Benchmark for LaVO3 (Pm-3m)

Lattice constant a. Calculations give 3.839 Å with PBEsol. Experiment gives 3.91 Å (perovskite).

Volume. Calculations give 12.41 Å³/atom with PET-OMat-S (machine-learned potential), 11.33 Å³/atom with PBEsol+U, 11.37 Å³/atom with AM05, 12.42 Å³/atom with SevenNet-l3i5 (machine-learned potential) and 11.32 Å³/atom with PBEsol. In the lab it is 11.96 Å³/atom (diffraction).